Formula	Symmetry	Case	Method	Remark	Result	experimental value
AuPd5	P4/mmm	-	r2SCAN	-	lowest zone-center optical phonon frequency (negative if imaginary) 59.82 cm⁻¹	-
Cu4AuRh	F-43m	-	PBEsol	-	Drude plasma energy ħω_p averaged over directions 5.513 eV; (ρλ)_avg over directions 9.945 10⁻¹⁶ Ω m²; Voigt-Reuss-Hill Poisson ratio ν_VRH 0.343; polycrystalline P-wave velocity 4.738 km s⁻¹; S-wave velocity of the polycrystalline material 2.316 km s⁻¹; θ_D^el 333.0 K	-
InGa2AlSb4	I-4	-	r2SCAN	without LO-TO splitting	highest optical phonon frequency at Γ 301 cm⁻¹	-
Ti2N	P-3m1	on the lattice of Hf2N	TM	-	calculated energy band gap 0.00 eV	-
InPd9Sb2	P-3m1	+4.5% shear strain between [0001] and [1-100]	SevenNet-0 (machine-learned potential)	without LO-TO splitting	highest optical phonon frequency at Γ 173 cm⁻¹	-
VRb2F4	I4/mmm	-1% biaxial strain in the (001) plane	PBEsol	-	highest Γ-point phonon frequency of the simulation cell 517.9 cm⁻¹; maximum spin magnetic moment on a single atom 2.298 Bohr magnetons; energy difference ΔE with respect to the unstrained lattice 1.312 meV/atom; mean biaxial stress (tension positive) -1.288 GPa	-
CaBaOS	P6_3mc	-	PBEsol	-	static k value 10.1	-
Li3Pb	Fm-3m	at 3 GPa	AM05	without LO-TO splitting	highest optical phonon frequency at Γ 401 cm⁻¹	-
AuAg2Y2Sr	I4mm	-	HISS	-	density of states within about 0.4 eV of the Fermi energy 0.557 states/eV per atom	-
PbSrO3	I4/mcm	-	HSE06	-	enthalpy of formation -1.67 eV/atom	PbSrO3 (Pnma): formation enthalpy = -949.4 kJ/mol (powder, 298.15 K, isoperibol solution calorimetry in 6M HCl)
Al2Mo3Ti2Ta	C2	-	PBEsol	-	B_0 184 GPa	-
Li3NaB2F10	C2/m	+1% biaxial strain in the (001) plane	HSE06	without LO-TO splitting	highest optical phonon frequency at Γ 1108 cm⁻¹	-
Ga3AgSc2	P3m1	-	PBEsol	-	lowest zone-center optical phonon frequency (negative if imaginary) 104.2 cm⁻¹; basal-plane resistivity due to electron-phonon scattering at 300 K 20.25 micro-ohm cm; c-axis ρ_e-ph at 300 K 57.61 micro-ohm cm; electron-phonon interaction constant lambda 0.157; electron mean free path at 300 K 12.13 nm	-
ZnAg2SiTe4	I-4	-	r2SCAN	-	volume 29.9 Å³/atom	-
Pb4ZnCuO6	C2/m	on the lattice of Ba4ZnCuO6	HSE06	-	total magnetic moment per atom 0.08 μ_B/atom	-
Cr3VMo2Nb2C4	I4mm	-	rVV10	-	density of states within about 0.4 eV of the Fermi energy 0.651 states/eV per atom	-